Calculated properties

With DFT (PBEsol), we obtain for a thin (001)-oriented layer of CoRu (~12 Å thick, outermost Ru replaced by Al) a density of electronic states g(E) within roughly 0.2 eV on either side of the Fermi level of 1.340 states/eV per atom, a spin polarization near the Fermi level of -15.01 % and a maximum spin magnetic moment on a single atom of 1.161 μ_B.

Calculations on a sheet of Sn2GeSe6 (P-31m) (1 layer) with PBE+D3(BJ) yield a CBM depth below vacuum of 5.34 eV.

With DFT-LDA, we obtain for HfZrN2 (P-3m1) a density of electronic states g(E) within roughly 0.4 eV on either side of the Fermi level of 0.253 states/eV per atom.

Calculations on the (11-20) surface of ilmenite NaBiO3 (R-3) (11.2 Å film) with r2SCAN meta-GGA yield an ionisation energy of 7.22 eV.

With DFT (PBEsol), we obtain for the point defect F_O in Y2CO (R-3m, no. 166) (1/7 substitution) (remark: doubtful: the average over energy may be far from the value at the Fermi level itself, and can even change the other way) a density of electronic states g(E) within roughly 0.4 eV on either side of the Fermi level of 0.111 states/eV per atom.

Calculations on a (10-10) slab of TiNbC2 (R-3m, no. 166) (4.5 Å thick layer) with PET-OMAD-S (machine-learned potential) yield a surface formation energy of 4.11 J/m².

With DFT (PBEsol), we obtain for Ga4SbAs3 (P-43m, no. 215) a K_0 of 64 GPa.

Calculations on Ru2Pt2NiAl5 (P4mm) with DFT (PBE) yield a density of electronic states g(E) within roughly 0.2 eV on either side of the Fermi level of 0.393 states/eV per atom, a Voigt–Reuss–Hill shear modulus of 81.62 GPa, a polycrystalline Young's modulus (Hill) of 213.6 GPa, an elastic constant C11 of 256.4 GPa, an elastic constant C12 of 164.2 GPa and an elastic constant C13 of 130.3 GPa.

With DFT (PBEsol), we obtain for a (100) slab of PdAg2 (C2/m, no. 12) (9.2 Å thick layer) a density of electronic states g(E) within roughly 0.2 eV on either side of the Fermi level of 0.324 states/eV per atom.

Calculations on the (010) surface of Pt3TeSSe4 (Cm) (5.7 Å film) with DFT (PBEsol) yield a surface formation energy of 0.95 J/m².

Calculations on NiAl5 (P2/m) with DFT-LDA yield a density of electronic states g(E) within roughly 0.2 eV on either side of the Fermi level of 0.376 states/eV per atom.

Calculations on the (010) surface of CoNiGeSi (Pmc21) (11.6 Å film) with MACE-MPA-0 (machine-learned potential) yield a surface formation energy of 1.97 J/m².

With DFT (PBEsol), we obtain for CuPt-ordered In2SbAs (R3m, no. 160) a lattice parameter along the a axis of 4.460 angstrom, a c of 21.89 angstrom, a density of 5.633 g/cm^3, a mean nearest-neighbor separation of 2.686 angstrom and a mean nearest-neighbour (NN) distance of antimony for a coordination number of 4 of 2.787 angstrom.

Calculations on the point defect In_As (q = 0) (next to 3 Ga and 1 In) in InGa2As2Sb (P3m1, no. 156) (supercell size: 24 atoms) with DFT (PBE) yield a density of electronic states g(E) within roughly 0.4 eV on either side of the Fermi level of 0.223 states/eV per atom.

With PET-OMat-S (machine-learned potential), we obtain for a neutral Sb-on-Se antisite (site 2 of 4) in Bi3Sb3Se4S2 (P3m1) (36-atom cell, from the pure elements) (remark: doubtful: it includes the strain energy of another functional's geometry) a formation enthalpy of 1.12 eV.

Calculations on Ag substituting for Cu in Pt2CuAl (P4/mmm) (25% Ag) with DFT (PBE) yield a density of electronic states g(E) within roughly 0.4 eV on either side of the Fermi level of 0.220 states/eV per atom.

As measured, AlN (F-43m) has a smallest direct gap of 5.93 eV (film, spectroscopic ellipsometry). Calculations on a (110) slab of zinc-blende AlN (4.6 Å thick layer) with r2SCAN meta-GGA yield a calculated lowest direct band-gap energy E_dir of 2.699 eV.

Calculations on the point defect V_Cu (q = 0) in Be4CuZn (F-43m, no. 216) (48-site supercell, all Δμ = 0 relative to the elemental phases) with PBE+D3 (remark: doubtful: it includes the strain energy of another functional's geometry) yield a formation enthalpy of 1.85 eV.

Experimentally, ScAlO3 (orthorhombic perovskite, Pnma) has a bulk modulus of 232 GPa (298 K). Calculations on ScAlO3 (R3c, no. 161) with SevenNet-l3i5 (machine-learned potential) yield a K_0 of 185 GPa.

Calculations on the point defect Si_In (site 2 of 3) in In3Al2AsSb4 (Cm, no. 8) (1/9 substitution) with DFT (PBE) yield a lattice parameter along the a axis of 14.91 angstrom, a lattice parameter b of 4.497 angstrom, a c of 11.00 angstrom, an average distance from the dopant site to its 4 nearest neighbors of 2.613 angstrom and a relative change in volume per atom of -1.079 %.

Calculations on a (11-20) slab of HfGa (P-6m2, no. 187) (10.9 Å thick layer) with DFT (PBEsol) yield an E_vac − E_F of 3.34 eV.

Calculations on a thin (100)-oriented layer of Ta4NbC5 (parent-cubic {211} orientation, with a thickness of about 9 Å) with r2SCAN meta-GGA yield an E_vac − E_F of 4.17 eV.

Calculations on a (111) slab of Cu3Au-type MnPt3 (8.9 Å thick layer) with DFT (PBEsol) yield an E_vac − E_F of 5.34 eV.

Calculations on Ga3AsP2 (Cc, no. 9) with GFN1-xTB (tight binding) yield an average volume per atom of 22.9 Å^3/atom.